formula & space group & system & measured & functional & remark & result \\
\hline
InSbTe$_3$ & P3m1, trigonal & - & - & r²SCAN+SOC & - & density of states within about 0.2 eV of the Fermi level 0.083 states/eV per atom \\
cubic GaN & - & +1.6% uniaxial strain along [110] & unstrained GaN (zincblende, F-43m): band gap = 3.3 eV (0 K) & DFT (r2SCAN) & - & calculated band gap 2.01 eV \\
Cd$_2$ZnO$_2$Cl$_2$ & C2/m, monoclinic & - & - & hybrid DFT (HSE06) & - & volume 17.9 Å³ per atom \\
TiZnAl & P6$_3$/mmc, hexagonal & - & - & DFT (r2SCAN) & - & density of states within about 0.2 eV of the Fermi level 0.357 states/eV per atom \\
LuPt$_2$Al$_2$ & P4/nmm, tetragonal & -1% uniaxial strain along [110] & - & DFT (r2SCAN) & - & volume 17.7 Å³ per atom \\
CsAlS$_2$ & C2/c, monoclinic & -1.5% uniaxial strain along [010] & - & PBE0-1/3 & - & calculated band gap 5.84 eV \\
AlInSi$_2$S$_6$ & P312, trigonal & - & - & mBJ & - & hole mass (harmonic mean over directions) 2.501 m_e \\
HfCrRuAl & F-43m & spins up-up-down-down & - & DFT (PBEsol) & - & mean distance to the nearest neighbour 2.696 Å \\
CaC$_2$-II & C2/c, monoclinic & - & CaC2 (C11, I4/mmm): formation enthalpy = -59.8 kJ/mol, or -0.207 eV/atom (298 K) & PET-OMat-S (machine-learned potential) & - & energy of formation -0.08 eV per atom \\
TaMo$_3$ & Immm, orthorhombic & -2% uniaxial strain along [001] & - & DFT (r2SCAN) & - & volume 16.1 Å³ per atom \\
C$_5$H$_{10}$N$_2$O$_2$ & C2/c, monoclinic & - & - & r²SCAN+D3(BJ) & - & energy of formation -0.26 eV per atom \\
Zn$_2$MoO$_4$ & C2/c, monoclinic & - & - & DFT (r2SCAN) & - & volume 13.3 Å³ per atom \\
SrMgNiPdSi$_2$ & P2$_1$/m, monoclinic & - & - & DFT (PBEsol) & - & density of states within about 0.4 eV of the Fermi level 0.452 states/eV per atom; energy relative to the P2/m order 0.522 meV/atom \\
AuBiTe & C2/c, monoclinic & +0.8% biaxial strain in the (001) plane & - & PET-MAD-S 1.6+D3(BJ) (machine-learned potential) & doubtful: it relaxed to a cell whose proportions differ from the given one's by over 8% & energy relative to the unstrained cell 0.878 meV/atom; mean in-plane stress, positive in tension 0.591 GPa \\
Ti$_3$Al$_2$Cu & P$\bar{3}$m1, trigonal & - & - & DFT (PBEsol) & - & density of states within about 0.2 eV of the Fermi level 0.867 states/eV per atom \\
Ca$_3$Cd$_4$In$_2$ & C2/m, monoclinic & - & - & DFT (r2SCAN) & - & mean distance from the Cd site to its first shell of neighbours 3.148 Å \\
In$_3$AuAl$_3$Ge$_2$ & P$\bar{6}$2m, hexagonal & - & - & MS1 & - & calculated band gap 0.00 eV \\
Cs$_4$CdIn$_2$Cl$_{12}$ & R$\bar{3}$m, rhombohedral & on the lattice of Cs4CdBi2Cl12 & - & MS0 & - & calculated band gap 2.35 eV \\
Hf$_3$Mn$_5$Zn$_2$ & Amm2, orthorhombic & - & - & DFT (PBEsol) & doubtful & energy of formation -0.03 eV per atom \\
Ag$_2$ScAlSTe$_3$ & P1, triclinic & - & - & hybrid DFT (HSE06) & - & energy of formation -0.76 eV per atom \\
HfTa$_4$N$_4$ & I4/m, tetragonal & - & - & PET-OMat-S (machine-learned potential) & - & volume 11.9 Å³ per atom \\
TiWCo$_5$NiAl$_4$ & Pmmm, orthorhombic & - & - & MACE-MPA-0 (machine-learned potential) & - & bulk modulus 199 GPa \\
MnZn & P4/mmm, tetragonal & - & - & TPSS & - & net moment 1.44 μB per atom \\
Cs$_3$AuGe$_4$ & Pmmn, orthorhombic & +2.4% biaxial strain in the (001) plane & - & DFT (r2SCAN) & - & calculated band gap 1.08 eV \\
Zr$_2$AuAl & I4/mmm, tetragonal & - & - & DFT (PBEsol) & - & density of states within about 0.2 eV of the Fermi level 0.954 states/eV per atom; mean Fermi velocity 4.003 10⁵ m/s \\
HfNbV2N4 & P4/mmm & - & - & hybrid DFT (HSE06) & - & calculated band gap 0.00 eV \\
La$_3$B$_2$C$_2$N$_2$ & C2/m, monoclinic & +0.5% biaxial strain in the (100) plane & - & CHGNet 0.3.0 (machine-learned potential) & - & energy relative to the unstrained cell 0.261 meV/atom; mean in-plane stress, positive in tension 0.495 GPa \\
MnV$_2$B$_4$ & Immm, orthorhombic & - & - & MACE-MPA-0 (machine-learned potential) & - & shear modulus (Hill average) 177.1 GPa; Young's modulus (Hill average) 433.8 GPa; Poisson's ratio (Hill average) 0.225; longitudinal speed of sound in a polycrystal 9.405 km/s; transverse speed of sound in a polycrystal 5.605 km/s; elastic Debye temperature 908.0 K \\
SnSe & Pm$\bar{3}$m, cubic & - & - & WC & doubtful & mean Fermi velocity 7.628 10⁵ m/s \\
Mg$_2$LuBiO$_6$ & R3, rhombohedral & - & - & DFT (PBEsol) & doubtful & hole mass (harmonic mean over directions) 2.964 m_e \\
MoO3 & Cmcm & -0.5% uniaxial strain along [010] & MoO3 (orthorhombic alpha-MoO3, Pnma): smallest direct gap = 3.2 eV (nanostructure, diffuse reflectance spectroscopy) & hybrid DFT (HSE06) & - & calculated smallest direct gap 1.922 eV \\
TlSe-type InGaSe$_2$ & - & +2.4% uniaxial strain along [110], other dimensions held & - & DFT (r2SCAN) & doubtful: the gap is so narrow that the bands may be crossed or inverted & calculated band gap 0.06 eV \\